SrCuSb (#194) by r²SCAN+rVV10 -> shear modulus G 39.9 GPa, Young's modulus E 96.6 GPa, Poisson ratio (ν) 0.21, crystal density 5.89 g/cm^3, inverse volume compressibility 53.2 GPa, universal elastic anisotropy (A_U) 0.34 [measured: shear modulus = 35 GPa (polycrystal, 99% dense, 295 K, sing-around ultrasonics), Young's modulus = 85 GPa (polycrystal, 99% dense, 295 K, sing-around ultrasonics)]
Ca₄AlP (#13) by r2SCAN meta-GGA -> width of the hyperbolic region 0.00 eV, avg. Im ε_inter for λ from 800 to 2500 nm 15
Cu₃Te₄ (#12) by r2SCAN meta-GGA -> mean Bader effective charge Q_B of Cu 0.23 e, mean Bader effective charge Q_B of Te -0.17 e
ZrNb₆Sn₆ (#191) by r2SCAN meta-GGA -> shear modulus G 80.9 GPa, Young's modulus E 198 GPa, Poisson ratio (ν) 0.22, crystal density 8.27 g/cm^3, inverse volume compressibility 118 GPa, universal elastic anisotropy (A_U) 0.06